Within DFT (PBEsol), the (1 0 0) facet of O4SiSn (space group #31) (7.4 Å thick layer) is found to have an ionization potential of 6.5 eV. The (0 1 0) facet of CaF4Zn (space group #65) (14.1 Å thick layer) was studied in DFT (PBEsol), where its ionization potential equals 7.9 eV. The (0 1 0) facet of Al4As5Ga (space group #8) (4.0 Å thick layer) was studied in DFT (r2SCAN), where its ionization potential equals 5.9 eV. The (1 0 0) facet of GaO4P (space group #82) (9.9 Å thick layer) was studied in WC, where its ionization potential equals 8.5 eV. Within DFT (PBEsol), the (0 1 0) facet of CdMnTe3Zn (space group #44) (6.6 Å thick layer) is found to have an ionization potential of 4.6 eV. A nanosheet of GaIn3SSe3 was studied in DFT (PBEsol) (remark: doubtful), where its ionization potential equals 6.1 eV. The (11-20) facet of wurtzite CdS (space group #186) (4.2 Å thick layer) was studied in DFT (PBEsol), where its ionization potential equals 6.2 eV. Measurements on CdS (P63mc) find an ionisation energy of 7.26 eV (photoemission). Within HSE06@PBE, the (1 0 0) facet of Cd2MgS3 (space group #31) (8.2 Å thick layer) is found to have an ionization potential of 6.9 eV.